PW91 run on Ni₄GeSi₃ [Pm], -1% [010] uniaxial strain finished: volume = 12.7 Å³/atom
LDA run on NbSnS₂Se₂ [P2/m], -2.4% equibiaxial strain in (100) finished: volume = 21.6 Å³/atom
PBE run on PdNiGeSi [Pmn2₁] finished: volume = 14.5 Å³/atom
PBE run on W₃Mn₃Pt₂ [P-6m2], -3% equibiaxial strain in (11-20) finished: volume = 13.7 Å³/atom
PBE run on Ruddlesden-Popper Sr2TiO4 [I4/mmm] finished: volume = 14.0 Å³/atom [experimental value: volume = 13.58 Å³/atom (diffraction)]
PBEsol run on Fe₂OS [P3m1] (remark: not the ground state; doubtful) finished: volume = 11.8 Å³/atom
SCAN run on Nb₃CN₂ [Pmmn] finished: volume = 11.1 Å³/atom
r²SCAN run on IrSi [P2₁3] finished: volume = 13.3 Å³/atom [experimental value: IrSi (Pnma): volume = 13.99 Å³/atom (diffraction)]
PBE run on ZrTa₃Si₄ [Pmm2] finished: volume = 16.6 Å³/atom
PET-MAD-S 1.6 (machine-learned potential) run on LuGa2AlS6 [R3] finished: volume = 19.3 Å³/atom
MS2 run on L11 PtPd [R-3m] finished: volume = 14.7 Å³/atom
PBEsol run on wurtzite InN [P6₃mc] finished: volume = 15.4 Å³/atom [experimental value: volume = 15.39 Å³/atom (diffraction)]
PBE+D3(BJ) run on Se [Pm-3m] finished: volume = 21.8 Å³/atom [experimental value: Se (P21/c): volume = 29.25 Å³/atom (150 K, diffraction)]
r²SCAN run on HfTa₃C₄ [C2/m], -2% equibiaxial strain in (100) finished: volume = 11.1 Å³/atom
PET-OMat-S (machine-learned potential) run on LaNiAl₃ [I4mm] finished: volume = 19.3 Å³/atom
SevenNet-0 (machine-learned potential) run on Ca₂MnVO₆ [P4/mmm] finished: volume = 11.3 Å³/atom
BLYP run on hexagonal LaBr₃ finished: volume = 34.7 Å³/atom [experimental value: volume = 30.98 Å³/atom (diffraction)]
PBE+D3(BJ) run on W₃MoS₄Se₄ [P-6m2] finished: volume = 18.6 Å³/atom
PBE run on CoAgZn₂ [P4/mmm] finished: volume = 14.0 Å³/atom
r²SCAN run on Zn₄InScO₇ [P6₃/mmc], +2% equibiaxial strain in (0001) finished: volume = 12.7 Å³/atom
PET-MAD-S 1.6 (machine-learned potential) run on CaSrNF [R3m], +0.5% equibiaxial strain in (0001) finished: volume = 17.3 Å³/atom
PBE run on HfZr₃O₈ [P-4m2] finished: volume = 11.5 Å³/atom
r²SCAN run on ZnSiO₃ [R32] finished: volume = 8.9 Å³/atom [experimental value: ZnSiO3 (C2/c): volume = 11.05 Å³/atom (diffraction)]
PET-OMat-S (machine-learned potential) run on InB₃Sb₄ [R3m] finished: volume = 22.2 Å³/atom
PET-MAD-S 1.6 (machine-learned potential) run on Na₂In₃Sn₂Pb [Pmmm] finished: volume = 26.1 Å³/atom
PET-OMat-S (machine-learned potential) run on Sc₂BiFeO₆ [Cm], +2% equibiaxial strain in (001) finished: volume = 18.4 Å³/atom
PBE+D3(BJ) run on Al₄Se₃S [P3m1] finished: volume = 23.8 Å³/atom
PBE run on YCoSn [Pnma] finished: volume = 20.4 Å³/atom
PBEsol run on MgSO₄ [Cmcm], +0.8% [010] uniaxial strain finished: volume = 11.1 Å³/atom [experimental value: unstrained MgSO4 (Cmcm): volume = 11.03 Å³/atom (300 K, diffraction)]
r²SCAN run on CuAl₃ [C2/m], +2.4% [100] uniaxial strain finished: volume = 14.8 Å³/atom
PBEsol run on Na₂LiS₃ [Amm2], -1% equibiaxial strain in (001) finished: volume = 19.8 Å³/atom
PBEsol run on Li₂ZnTiH₈ [P-1], at 5 gigapascals finished: volume = 6.9 Å³/atom